DFT results

Formula	Space group	Functional	Mean atomic volume [A^3/atom]	expt.
Ta5Au	C2/m	DFT-HSE06	17.9	-
Al₂PtSr	No. 160	DFT-PBEsol	23.0	-
SnZr₂SSe₅	No. 156	r2SCAN+D3(BJ)	25.3	-
cubic FeBaO₃	-	r2SCAN-L	12.1	FeBaO3 (R3m): volume 13.08 Å³/atom (293 K, diffraction)